DFT results

Compound; Space group; System; experiment; Functional; Remark; Computed band gap [eV]
Zr36VGe17N18; P-6m2; -; -; DFT-r2SCAN; -; 0.00
NdHfSbO6; P312; -; -; DD-r²SCANH; 4f levels left out; 6.43
HgTe; P3221; -; HgTe (phase not stated): band gap = 0.0 eV (zero-gap material); DD-r²SCANH with spin-orbit coupling; -; 0.90
SrPb2O3 (strontium lead oxide); Pnma; -; -; DFT-r2SCAN; -; 1.87
alpha-Sr2P2O7; -; -; -; DFT-HSE06; -; 7.04
Ag2SnTe2S; Cmc21; -; -; HSE06+D3; -; 0.71
Ag16BiIn7B8S32; I-4; -; -; DFT-HSE06; -; 1.81
Zn2AuAlS4; I-42m; -; -; DD-RSH-CAM with spin-orbit coupling; -; 3.05
PtGe15Te8Se8; P1; -; -; DFT-HSE06; -; 0.51
Sr23Hf4GeO32; Cmmm; no spin; -; DFT-r2SCAN; -; 3.35
Ga3AlN4 (gallium aluminum nitride); P-4m2; -; Al0.25Ga0.75N (alloy): optical gap = 4.2 eV (film, nanostructure, 10 K, approximate absorption edge, waveguide layer in GaN quantum dot heterostructure, photoluminescence excitation); DFT-HSE06; -; 3.53
RbNa(OH)2; I4/mcm; -; -; r²SCAN+rVV10; -; 4.30
CaMg3Si4O12; C2; -; -; DFT-r2SCAN; -; 5.67
Cu4CdZnSi2S8; P-42m; -; -; DFT-r2SCAN; -; 1.49
Hf3TaC4 (hafnium tantalum carbide); R-3m; -; -; DFT-r2SCAN; -; 0.00
Mg2CdSe3; Cc; -; -; DD-RSH-CAM with spin-orbit coupling; -; 3.49
Y11TcF36 (yttrium technetium fluoride); P1; -; -; DFT-HSE06; -; 3.73
Mn4FeGe3; P-31m; -; -; DFT-r2SCAN; -; 0.00
Mn3TeO6; R-3; -; optical gap = 2.6 eV (from a plot for an indirect gap, at room temperature, by diffuse reflectance, on a powder); r²SCAN+U; -; 1.55
Sc2Si2O7; P21/c; -; -; DFT-HSE06; -; 6.69
chalcopyrite LiInSe2; I-42d; -; LiInSe2 (Pna21): band gap = 2.85 eV; DFT-HSE06; -; 2.60
Ti16BC15; Im-3m; treated as non-magnetic; -; DFT-r2SCAN; -; 0.00
Ti4Al3C6; P63/mmc; -; -; DFT-HSE06; -; 0.00
Sr3Bi2Se6 (strontium bismuth selenide); R-3m; -; -; DFT-HSE06; -; 1.39
MgCd3Te4; Amm2; -; -; DFT-HSE06; -; 1.90
Ca7ZnGe16O40; P1; -; -; DFT-HSE06; -; 4.48
TiNb2O7; Cm; -; -; DFT-HSE06; -; 3.69
Rb3CuSe2 (rubidium copper selenide); R-3c; -; -; DFT-HSE06; -; 2.85
orthorhombic perovskite LaYO3; -; -; -; an optimally tuned hybrid with spin-orbit coupling; -; 6.98
sodalite-type Sr4Al6O12Se; -; start: r²SCAN; -; GW (G0W0 from r²SCAN); -; 5.42
GeSeS; I212121; -; -; DFT-HSE06; -; 2.72
Li3SbS4; Pmn21; -; -; an optimally tuned hybrid with spin-orbit coupling; -; 4.38